Calculated properties

At the PBE+D3(BJ) level, MoWSe$_{4}$ (P$\bar{6}$m2, No. 187) (+1.5% biaxial strain parallel to (0001), zero out-of-plane strain) (remark: doubtful) shows an ε(0) of 14.0.

According to DFT-PBE, 3R-AlCuO$_{2}$ (+2.4% biaxial strain parallel to (0001), zero out-of-plane strain) has an ε(0) of 9.8. Experiment gives unstrained AlCuO2 (R-3m) a static permittivity of 9.3 (single crystal, in the basal plane, infrared reflectance and fringe fit).

At the DFT-PBEsol level, AlInZn$_{2}$O$_{5}$ (P6$_{3}$/mmc, No. 194) (+1% (0001) biaxial strain) shows an ε(0) of 10.4.

According to DFT-PBE, sulvanite-type NbCu$_{3}$S$_{4}$ has an ε(0) of 6.6.

At the DFT-PBE level, wurtzite AlN (P6$_{3}$mc, No. 186) (+3.6% [11$\bar{2}$0] uniaxial strain) shows an ε(0) of 9.0. Experiment gives unstrained AlN (wurtzite, P63mc) a static permittivity of 8.5 (approximate).

At the PBE+D3(BJ) level, WSTe (R3m, No. 160) (external pressure of 2 GPa) shows an ε(0) of 16.7.

According to DFT-PBE, TiZrBa$_{2}$O$_{6}$ (Fm$\bar{3}$m, No. 225) (external pressure of 10 GPa) has an ε(0) of 65.8.

At the DFT-PBEsol level, rutile TiO$_{2}$ (remark: doubtful) shows an ε(0) of 441.0. Experiment gives it a static permittivity of 100 (rutile, 298 K).